First-principles data

| Formula | Symmetry | Method | Calculated electronic band gap [eV] | expt. |
|---|---|---|---|---|
| Cu2SiS3 | Cmc21 | r2SCAN meta-GGA | 1.54 | Cu2SiS3 (Cc): band gap 2.56 eV (powder) |
| HfZrO4 | P21 | HSE06 hybrid DFT | 5.74 | - |
| monoclinic GaAlO3 | C2/m | G0W0 with spin-orbit coupling | 6.20 | GaAlO3 (alloy, R-3c): band gap 6.45 eV (film, XPS energy-loss onset) |
| RbCO2F | #11 | HSE06 hybrid DFT | 7.00 | - |